[PET-MAD-S 1.6 (machine-learned potential)] AlB2-type BaGa2 (space group P6/mmm): volume per atom = 28.7 Å^3/atom
[LDA] face-centered cubic Rh: volume per atom = 13.3 Å^3/atom; vs experimental value: volume = 13.75 Å³/atom (diffraction)
[PBE] monoclinic VCrSe2 (space group C2/m), -2.4% axial strain in the [010] direction: volume per atom = 17.9 Å^3/atom
[MACE-MPA-0+D3(BJ) (machine-learned potential)] alpha-LiIO3, +2% (0001) biaxial strain: volume per atom = 13.3 Å^3/atom; vs experimental value: unstrained LiIO3 (P63): volume = 13.44 Å³/atom (diffraction)
[GFN1-xTB (tight binding)] orthorhombic ordered Sn0.125Si0.375Ge0.5 (space group I2_12_12_1): volume per atom = 24.1 Å^3/atom
[rigid-ion Morse (force field)] ZrTi3O8 (space group P1), -1% biaxial strain in the (001) plane: volume per atom = 12.1 Å^3/atom
[PBEsol] orthorhombic ordered Ge0.5Si0.5O2 (space group Cmmm), -2% (100) biaxial strain: volume per atom = 8.3 Å^3/atom
[PBEsol] cubic Ta3SiC4 (space group P-43m): volume per atom = 13.0 Å^3/atom